Computed values

LiRhSe₂ (R-3m) by HSE06 hybrid DFT -> elastic tensor component C13 33.33 GPa, elastic tensor component C33 67.75 GPa, elastic tensor component C44 16.42 GPa, Poisson's ratio from the Hill-averaged bulk and shear moduli 0.302, isotropic aggregate VP 3.990 km s⁻¹, speed of sound (shear waves, polycrystal) 2.127 km s⁻¹
Ba4CaTe5 (R-3m) by optB88-vdW -> cell volume per atom 41.2 Å3/atom
Fr₂MnCl₆ (Fm-3m) by HSE06 hybrid DFT (remark: doubtful) -> hole effective mass (harmonic mean over directions) 3.242 m_0
Sn₃Ge₅ (Cm), (001)-plane biaxial strain: +1% by r2SCAN meta-GGA -> lowest q = 0 optical phonon frequency ν_opt (minus sign if imaginary) 43.84 cm^-1
Hg₆S₅Se (C222) by GGA-PBEsol -> bulk elastic modulus 59 GPa
Te2Se (P63mc), +1% uniaxial strain along [1-100] by HSE06+D3 (remark: without LO-TO splitting) -> highest optical phonon frequency at Γ 209 cm^-1
SnZn4S5 (Imm2), on the lattice of SnZn4Se5 by GGA-PBEsol -> lowest q = 0 optical phonon frequency ν_opt (minus sign if imaginary) -93.13 cm^-1
Pb2Sn2HgS5 (Cm), -0.75% biaxial strain in the (010) plane by r2SCAN meta-GGA -> cell volume per atom 25.6 Å3/atom
TiGeO₄ (I-4m2) by GGA-PBEsol -> cell volume per atom 11.1 Å3/atom
Mg₃HgZn₂S₂Se₄ (P1) by GW (G0W0@r2SCAN) -> calculated energy band gap 2.75 eV
SiGe (P-6m2) by r2SCAN meta-GGA (remark: without LO-TO splitting) -> highest optical phonon frequency at Γ 468 cm^-1 [measured: Si0.5Ge0.5 (diamond-type random alloy, Fd-3m): highest zone-centre phonon 490 cm⁻¹ (film, 300 K, Raman scattering)]
Zr₄PdLi (P4/mmm) by PET-OMat-S (machine-learned potential) -> Voigt–Reuss–Hill shear modulus 33.76 GPa, Young's modulus E in the Hill approximation 86.15 GPa, elastic tensor component C11 115.4 GPa, elastic tensor component C12 37.74 GPa, elastic tensor component C13 52.08 GPa, elastic tensor component C33 71.61 GPa
Cd₄HgS₂Se₃ (R3m) by PET-OMAD-S (machine-learned potential) -> ΔEf -0.51 eV/atom
Fe (Fm-3m), at 2.5 GPa by vdW-DF2 (remark: doubtful) -> cell volume per atom 10.8 Å3/atom [measured: Fe (Fm-3m) at ambient pressure: volume 11.58 Å³/atom (diffraction)]
IrNiCu (I4mm), at a pressure of 10 GPa by MS0 -> DOS near EF (about ±0.2 eV) 1.103 states/eV per atom, mean Fermi speed 3.201 10⁵ m/s
magnesium hexafluorostannate (MgSnF₆) (Fm-3m) by PET-MAD-S 1.6+D3(BJ) (machine-learned potential) -> cell volume per atom 15.2 Å3/atom